First-principles data

Ti2SSeTe2 in No. 156 was studied in r2SCAN+rVV10, where its D(E) averaged from about 0.2 eV below to about 0.2 eV above E_F equals 0.339 states/eV per atom, its modulus of rigidity (Hill average) equals 19.40 GPa, its modulus of elasticity (Hill average) equals 48.34 GPa, its stiffness matrix element C11 equals 98.73 GPa, its stiffness matrix element C12 equals 25.21 GPa and its stiffness matrix element C13 equals 11.35 GPa.
Within HSE06, NiPtAs2 in P-3m1 is found to have a theoretical band-gap energy of 0.00 eV.
Ce2Fe3CoP4 in No. 21 was studied in optB86b-vdW (remark: doubtful: it includes the strain energy of another functional's geometry), where its CeFe2P2–CeCo2P2 mixing energy (I4/mmm endmembers as reference) equals 4.155 meV/atom.
HgBiSbF8 in No. 8 was studied in r2SCAN+SOC, where its heat of formation equals -2.19 eV/atom.
Li2ScYSe4 in P2/m was studied in r2SCAN, where its theoretical band-gap energy equals 1.70 eV.
Within r2SCAN, Hf2Zr3NbN6 in No. 187 is found to have a D(E) averaged from about 0.4 eV below to about 0.4 eV above E_F of 0.282 states/eV per atom.
Within PET-OMat-S (machine-learned potential), ε1-copper germanide ((001)-plane biaxial strain: +1.5%) (remark: without LO-TO splitting) is found to have a highest phonon wavenumber at q = 0 (without LO–TO splitting) of 220 1/cm.
α-cristobalite GeO2 in P41212 (+2.25% uniaxial strain along [100]) was studied in r2SCAN, where its lowest q = 0 optical phonon frequency ν_opt (minus sign if imaginary) equals 69.49 1/cm, its one-third of the trace of the high-frequency dielectric tensor equals 2.748 and its mean long-wavelength refractive index equals 1.658. When unstrained GeO2 (P42/mnm) is measured, the electronic permittivity is 4.1 (in the basal plane). When unstrained GeO2 (quartz, P3121) is measured, the refractive index is 1.735.
Within PBEsol, CdCo3Al2 in P4/mmm is found to have a D(E) averaged from about 0.2 eV below to about 0.2 eV above E_F of 0.529 states/eV per atom, a modulus of rigidity (Hill average) of 94.97 GPa, a modulus of elasticity (Hill average) of 240.9 GPa, a stiffness matrix element C11 of 274.4 GPa, a stiffness matrix element C12 of 113.6 GPa and a stiffness matrix element C13 of 138.0 GPa.
SrMg2P2 in No. 139 was studied in SOGGA11, where its volume per atom equals 23.9 Å^3/atom.
Within GFN1-xTB (tight binding), wurtzite GaN in P63mc (-1% biaxial strain in the (10-10) plane) is found to have a strain-induced change in total energy of 1.653 meV/atom and a direction-averaged in-plane stress σ_ip (positive for tension) of -2.072 GPa.
fluorite-type nickel disilicide (+2.25% (110) biaxial strain, out-of-plane dimension fixed) was studied in HISS, where its lowest q = 0 optical phonon frequency ν_opt (minus sign if imaginary) equals 286.4 1/cm.
Within vdW-DF3-opt1, HgCdC4N4S4 in No. 82 (same cell size and shape as HgZnC4N4S4) (remark: doubtful: it relaxed to a cell whose proportions differ from the given one's by over 8%) is found to have a theoretical minimum vertical band gap of 2.302 eV. Measurements on unstrained HgCdC4N4S4 (I-4) find a band gap of 3.27 eV.
Pb3CdSe2Te2 in No. 166 was studied in AM05 (remark: doubtful: it includes the strain energy of another functional's geometry), where its heat of formation equals -0.41 eV/atom.
I8BrCl3 in No. 1 was studied in PET-OMAD-S+D3(BJ) (machine-learned potential), where its modulus of rigidity (Hill average) equals 5.74 GPa, its modulus of elasticity (Hill average) equals 14.86 GPa, its highest Gamma-point phonon wavenumber of the calculated cell equals 309.8 1/cm, its I2Br–I2Cl mixing energy (P1 endmembers as reference) equals 3.901 meV/atom and its Poisson's ratio (Hill) equals 0.294.
InGa5PBi5 in No. 25 was studied in PBEsol, where its D(E) averaged from about 0.4 eV below to about 0.4 eV above E_F equals 0.150 states/eV per atom, its modulus of rigidity (Hill average) equals 19.61 GPa, its modulus of elasticity (Hill average) equals 51.30 GPa, its Poisson's ratio (Hill) equals 0.308, its aggregate compressional wave velocity V_P equals 3.181 km s⁻¹ and its transverse acoustic velocity v_T in polycrystalline form equals 1.675 km s⁻¹.
wurtzite indium(III) arsenide ((0001)-plane biaxial strain: -1.5%) was studied in HSE06, where its theoretical band-gap energy equals 0.49 eV. When InAs (wurtzite, P63mc) is measured, the band gap is 0.48 eV (nanostructure, 10 K, polarized photocurrent spectroscopy).
dimolybdenum carbide (Mo2C) in No. 162 was studied in r2SCAN, where its volume per atom equals 12.4 Å^3/atom.
Mg3Cu3In in No. 166 was studied in r2SCAN, where its room-temperature resistivity equals 8.3 μΩ·cm.
Within PBEsol, Sc4Al3N7 in No. 160 (remark: without LO-TO splitting) is found to have a highest phonon wavenumber at q = 0 (without LO–TO splitting) of 738 1/cm.
Within PET-OMat-S (machine-learned potential), LiNbIrTl in No. 216 (remark: without LO-TO splitting) is found to have a highest phonon wavenumber at q = 0 (without LO–TO splitting) of 366 1/cm.
Within RPA@r2SCAN, SnCo3Ge2 in No. 191 is found to have a heat of formation of -0.14 eV/atom.
Within r2SCAN+D4, RbO2Cl in No. 63 (shear strain of +1.8% between the [001] and [100] directions) is found to have a strain-induced change in total energy of 0.126 meV/atom and a shear component of the stress tensor of 0.113 GPa.
WPt2Ni in No. 123 was studied in PBEsol, where its volume per atom equals 14.0 Å^3/atom.